Simulation summary

Within PBEsol, EuGe2-type BaSi2 (at 1 GPa) is found to have a volume of 24.0 Å³ per atom. Experiment gives BaSi2 (P-3m1) at ambient pressure a volume of 25.20 Å³/atom (diffraction).

Within PBEsol, Pb3SnTe4 (Cmmm) is found to have a volume of 32.9 Å³ per atom.